Computed values

* tetragonal Mn$_2$LaGeSi in I4mm, (001) biaxial strain, ε = +0.5%: AM05 magnetic moment per atom 0.71 μB/atom
* W2CoPt in Pmmm, on the lattice of W2IrPt: DFT-PBEsol magnetic moment per atom 0.07 μB/atom
* cubic CoIrScGe in F$\bar{4}$3m: DFT-PBEsol magnetic moment per atom 0.25 μB/atom
* trigonal OsBaSbO$_6$ in P312: DFT-r2SCAN magnetic moment per atom 0.33 μB/atom
* rhombohedral PrCsS$_2$ in R$\bar{3}$m, at 1 GPa: DFT-r2SCAN magnetic moment per atom 0.50 μB/atom
* trigonal ReMoTiSe$_6$ in P3m1: DFT-HSE06 magnetic moment per atom 0.08 μB/atom
* orthorhombic Fe$_2$MoB$_4$ in Immm: DFT-r2SCAN magnetic moment per atom 0.34 μB/atom
* triclinic Cu$_6$Pt$_5$Ni$_3$Co$_2$ in P1, P1 configuration, 59% heteroatomic pairs: DFT-PBEsol magnetic moment per atom 0.36 μB/atom
* monoclinic Ni$_{10}$Pd$_4$CoFe in C2/m, -0.5% uniaxial deformation along [010]: DFT-HSE06 magnetic moment per atom 0.93 μB/atom
* CuMnGaS3 in P1, spins up-down-up-down: DFT-r2SCAN magnetic moment per atom 0.00 μB/atom
* triclinic C$_6$H$_{16}$CoN$_{10}$O$_8$ in P$\bar{1}$, +3.6% biaxial strain in (001), no Poisson relaxation: r²SCAN+rVV10 magnetic moment per atom 0.07 μB/atom
* monoclinic Ti$_4$CrNbSi$_2$C$_8$ in Pm: DFT-PBEsol magnetic moment per atom 0.11 μB/atom
* cubic Co$_3$Si in Pm$\bar{3}$m, ferromagnetic (111) planes stacked antiferromagnetically: DFT (LDA) magnetic moment per atom 0.00 μB/atom
* cubic Co$_5$Ti in F$\bar{4}$3m: DFT-PBEsol magnetic moment per atom 1.05 μB/atom
* tetragonal SnCoAg$_2$S$_4$ in I$\bar{4}$: DFT (LDA) magnetic moment per atom 0.00 μB/atom
* α-Fe, -0.8% uniaxial deformation along [111]: DFT (LDA) magnetic moment per atom 2.01 μB/atom; vs experimental value: unstrained Fe (Im-3m): saturation moment per atom = 2.22 μB (magnetization)
* TiMoCr2N4 in Pmm2, at 4.5 GPa: DFT-PBEsol magnetic moment per atom 0.38 μB/atom
* orthorhombic Co$_2$Fe$_3$Pd$_2$ in Imm2: DFT-r2SCAN (remark: doubtful: it relaxed to a cell whose proportions differ from the given one's by over 8%) magnetic moment per atom 1.93 μB/atom
* hexagonal AgGdO$_2$ in P6$_3$/mmc: r²SCANh magnetic moment per atom 1.75 μB/atom
* B2 TiCu in Pm$\bar{3}$m: DFT-PBEsol magnetic moment per atom 0.43 μB/atom
* MgCuZn₂O₄ in I-42m, #121, at p = 2 GPa: DFT-r2SCAN magnetic moment per atom 0.12 μB/atom
* rhombohedral Ru$_9$ScY$_2$ in R$\bar{3}$m: DFT-r2SCAN magnetic moment per atom 0.34 μB/atom
* tetragonal Sn$_2$Co$_4$CuMn in P4/mmm, (001) biaxial strain, ε = +1.5%: DFT (LDA) magnetic moment per atom 0.62 μB/atom
* monoclinic ordered Ag$_2$FeSnSe$_{3.5}$S$_{0.5}$ in Pm: DFT-r2SCAN magnetic moment per atom 0.00 μB/atom